First-principles data

- Bi₂Ru₆Ti₄SbAs (Cm), -1% biaxial strain in the (001) plane: HSE06 hybrid DFT computed min. direct gap 0.838 eV
- NaScTe2 (P63/mmc): TM computed min. direct gap 1.329 eV
- CsBrF₂ (P6₃/mmc): SOGGA11-X computed min. direct gap 7.092 eV
- LiH₃N₃C₃Se₃Cl (R3m), at 4 GPa: HSE06+D3 computed min. direct gap 2.120 eV
- PdCsO₆Br (P312): HSE06 hybrid DFT computed min. direct gap 3.259 eV
- Ag₂CaBaTe₂F₂ (P4mm), on the lattice of BaSrAg2Te2F2: HSE06 hybrid DFT computed min. direct gap 2.047 eV
- Al₂In₃BP₆ (P3m1), at 1.5 GPa: r2SCAN meta-GGA (remark: doubtful: the gap is so narrow that the bands may be crossed or inverted) computed min. direct gap 0.103 eV
- PtSn₂S₆ (C2/m), -1% biaxial strain in the (001) plane: r²SCAN+D3(BJ) computed min. direct gap 1.739 eV
- zinc telluride (P6₄22), -1% biaxial strain in the (10-10) plane: HSE06 hybrid DFT computed min. direct gap 1.268 eV, hole effective mass mh* harmonically averaged over directions 0.212 m₀, energy relative to the unstrained structure 1.864 meV/atom, direction-averaged in-plane stress σip (positive for tension) -1.046 GPa; vs lab value: unstrained ZnTe (cubic, F-43m): band gap 2.25 eV (300 K); unstrained ZnTe (zincblende, F-43m): hole mass 0.65 m_e
- HgYCsSe₃ (Cmcm), -0.75% uniaxial strain along [010]: M08-HX computed min. direct gap 4.637 eV; vs lab value: unstrained HgYCsSe3 (Cmcm): band gap 2.54 eV (single crystal, (001) face, single-crystal optical absorption)
- Cs2SiF6 (Fm-3m), +2% biaxial strain in the (111) plane, other dimensions held: BLYP computed min. direct gap 6.903 eV
- mercury(I) iodide (I4/mmm), -2% biaxial strain in the (001) plane: mBJ computed min. direct gap 2.403 eV
- PbMg₂Se₂Te (Cmc2₁), on the lattice of Mg2CdSe2Te: PBE0 computed min. direct gap 3.372 eV
- C15H7Cl2N4O2 (P21/c), at 0.5 GPa: rVV10 computed min. direct gap 0.260 eV
- Pb₂Hg₃S₂Te₃ (Cm): HSE06 hybrid DFT computed min. direct gap 1.314 eV
- antifluorite dimagnesium carbide, -2.25% biaxial strain in the (001) plane, other dimensions held: PBEsol+D3(BJ) computed min. direct gap 1.972 eV
- Na2AlBO4 (I-4): HSE06 hybrid DFT computed min. direct gap 6.739 eV
- AgLiB₂S₄ (I4̄), +2.25% shear strain between [110] and [001]: GLLB-SC computed min. direct gap 3.996 eV
- chalcopyrite silver aluminium telluride, +3% biaxial strain in the (100) plane: HSE06 hybrid DFT computed min. direct gap 1.954 eV, hole effective mass mh* harmonically averaged over directions 0.304 m₀, energy relative to the unstrained structure 8.747 meV/atom, direction-averaged in-plane stress σip (positive for tension) 1.498 GPa; vs lab value: unstrained AgAlTe2 (chalcopyrite, I-42d): band gap 2.2 eV
- C₈H₆N₂O₂Se₄ (P1̄), -0.8% biaxial strain in the (100) plane: HSE06+D3(BJ) computed min. direct gap 1.356 eV, hole effective mass mh* harmonically averaged over directions 0.541 m₀
- SnHgSeTe (P6₃mc), at 1.5 GPa: HSE06 hybrid DFT computed min. direct gap 0.640 eV, median optical transition energy E_med 3.268 eV
- SnSi₄O₉ (C2), at 1.5 GPa: HSE06 hybrid DFT computed min. direct gap 4.537 eV
- InGaSSe (Pmn21), +2% biaxial strain in the (001) plane: GW (G0W0 from PBEsol) computed min. direct gap 2.195 eV
- wurtzite magnesium selenide (P6₃mc), -0.75% uniaxial strain along [11-20]: MN15 computed min. direct gap 4.739 eV, energy relative to the unstrained structure 0.213 meV/atom, uniaxial stress (tension positive) -0.327 GPa; vs lab value: unstrained MgSe (zincblende, F-43m): band gap 4.0 eV
- Cd3Zn3Se5Te (P3m1), +1.6% biaxial strain in the (0001) plane, other dimensions held: HSE06 hybrid DFT computed min. direct gap 1.304 eV, energy relative to the unstrained structure 4.355 meV/atom, direction-averaged in-plane stress σip (positive for tension) 1.791 GPa
- Al₃GaN₂As₂ (Cm): HSE06 hybrid DFT (remark: doubtful) computed min. direct gap 0.646 eV
- SnSrCs₂GeS₄ (Cm): mBEEF computed min. direct gap 1.580 eV
- n-decane (C₁₀H₂₂), at 0.5 GPa: mBJ computed min. direct gap 9.376 eV
- CaTlSbBr₆ (P312): DFT-LDA computed min. direct gap 2.675 eV
- C₅H₅FBrN (P2₁/m): Hartree-Fock computed min. direct gap 10.33 eV
- CuBa₂LiSb₂ (P6̄m2): HSE06 hybrid DFT computed min. direct gap 1.101 eV
- C₁₀H₁₀Fe (P2₁/c), at 3 GPa: optB88-vdW computed min. direct gap 2.623 eV